At the PET-OMat-S (machine-learned potential) level, In2Ga3AsSb4 in #44 shows a softest optical mode frequency at q = 0 (negative if unstable) of 36.20 cm⁻¹, an average lattice thermal conductivity at 300 K of 8.884 W/(m K) and an orientation-averaged phonon thermal conductivity at 300 K for isotopically pure material of 8.948 W/(m K). At the LDA level, β-PbO2 in P42/mnm (+2.4% biaxial strain in the (100) plane, other dimensions held) shows a calculated E_gap of 0.00 eV. When unstrained PbO2 (β, P42/mnm) is measured, the optical gap is 1.7 eV. At the PET-OMat-S (machine-learned potential) level, B2NP in Pmn21 shows an arithmetic mean of the Voigt and Reuss shear moduli of 193.2 GPa, an isotropic Young's modulus in the Voigt–Reuss–Hill (VRH) scheme of 450.1 GPa, a Poisson's ratio (Hill) of 0.165, a H_V (empirical estimate) of 29.17 GPa, a longitudinal sound speed in the polycrystalline material of 12.28 km/s and a polycrystalline shear wave velocity of 7.779 km/s. According to rVV10, HfPt2S5Se in P3m1 has an elastic constant C13 of 21.83 GPa, an elastic constant C33 of 39.56 GPa, an elastic constant C44 of 18.49 GPa and a Poisson's ratio (Hill) of 0.232. At the HSE06 level, LaAgSb in P-6m2 shows a bulk modulus of 69 GPa. According to PBEsol+D3(BJ), magnesium telluride (MgTe) in #160 (-1% isotropic strain within the (0001) plane) has a calculated minimum direct band gap of 2.538 eV. When unstrained MgTe (F-43m) is measured, the band gap is 3.6 eV. At the r2SCAN level, Ag2AuSbTe4 in #121 shows a softest optical mode frequency at q = 0 (negative if unstable) of 21.55 cm⁻¹. According to rev-vdW-DF2, Sc2RuPd in #123 has an average DOS within approximately ±0.2 eV of the Fermi level of 0.317 states/eV per atom and an average v_F of 4.901 10⁵ m/s. At the LDA level, Ga3NPSb in #156 (at p = 4 GPa) shows an average DOS within approximately ±0.2 eV of the Fermi level of 0.186 states/eV per atom. According to LDA, CaHfAu2 in #123 has a calculated E_gap of 0.00 eV. At the MACE-MPA-0+D3(BJ) (machine-learned potential) level, KScSe2 in R3m shows a volume of 25.6 Å³ per atom. According to r2SCAN+rVV10, SnSc2Se4 in #166 (remark: without LO-TO splitting) has a highest phonon wavenumber at q = 0 (without LO–TO splitting) of 280 cm⁻¹. According to SevenNet-0 (machine-learned potential), CaNi2P4 in I4/mmm has a formation enthalpy of -0.59 eV atom⁻¹. According to HSE06, Y3Co2Ga in #123 (cell parameters taken from Sc3Co2Ga) has a calculated E_gap of 0.00 eV. At the PBEsol level, Ga3AlAs2Bi2 in #25 shows a bulk modulus of 53 GPa. At the PBEsol level, Y2Co2RhSi in #12 shows a mean Si-site bond distance (CN = 6) of 2.449 Å.